Calculated properties

compound & space group & case & lab value & theory & remark & magnetic moment [μB/atom] \\
\hline
Ce1 In2 & Cmmm & - & - & r2SCAN+SOC & - & 0.00 \\
Cu1 Mn2 Rh5 & I4/mmm & under an applied pressure of 12 GPa & - & DFT-PBEsol & not the ground state & 0.00 \\
Cd2EuSb2 & P-3m1 & - & saturation moment per atom = 1.39 μB (trigonal layered, CaAl2Si2 type, single crystal, 1.8 K, SQUID magnetization) & DFT-HSE06 & - & 1.40 \\
MnIr3 & I4/mmm & spins parallel & - & DFT-HSE06 & - & 1.04 \\
Ca1 K2 Mn1 O8 V2 & P$\bar{3}$m1 & - & - & N12 & - & 0.36 \\
Cs2 I6 Li1 V1 & P$\bar{3}$m1 & +3% [0001] uniaxial strain & - & MS0 & - & 0.20 \\
Al1 Mn1 Ni1 Rh1 & Pmmm & lattice fixed to that of MnRhNiGa & - & DFT-PBEsol & - & 1.09 \\
ordered Ta$_{0.5}$Nb$_{0.5}$MnNi$_{2}$ & P4/mmm & - & - & TM & - & 0.65 \\
Fe1 I1 S2 & C2/m & +1.5% isotropic strain within the (001) plane & - & DFT-r2SCAN & - & 0.00 \\
copper(II) metaarsenite & P4$_{2}$/mbc & +1.5% isotropic strain within the (110) plane & unstrained CuAs2O4 (tetragonal trippkeite (schafarzikite type), P42/mbc): saturation moment per atom = 0.15 μB (1.85 K, SQUID magnetization) & r2SCAN+D3(BJ) & - & 0.14 \\
UCuP2 & I4/mmm & +3% biaxial strain in the (001) plane & UCuP2 (I4/mmm): net moment = 0.245 μB/atom (by magnetic measurements, on a single crystal) & DFT-HSE06 & - & 0.51 \\
Co3 Cu1 Mg2 & P3m1 & under an applied pressure of 4.5 GPa & - & GAM & - & 0.84 \\